Calculated properties

DFT-r2SCAN predicts that SrFeO2F (space group P4/mmm, #123) has a volume per atom of 12.3 A^3/atom. DFT-PBE predicts that Hf4Os3Pd (space group Im-3m, #229) has a volume per atom of 17.6 A^3/atom. DFT-r2SCAN gives MgMn4Co2Ni3 (space group Pm) a volume per atom of 12.2 A^3/atom. r2SCAN+rVV10 gives NiPtZn2 (space group Pbcm) (no spin) a volume per atom of 13.0 A^3/atom. DFT-PBE gives SrBi2O6 (space group P-31m, #162) a volume per atom of 16.6 A^3/atom. Measurements on it find a volume of 15.77 Å³/atom (diffraction). r2SCAN+rVV10 predicts that TlAuS3 (space group C2/c, #15) has a volume per atom of 24.7 A^3/atom. r2SCAN+rVV10 predicts that RbGaSnTe4 (space group I222, #23) (spin polarisation off) has a volume per atom of 38.6 A^3/atom. DFT-r2SCAN gives RbY2CuSe4 (space group Cmcm, #63) a volume per atom of 26.4 A^3/atom.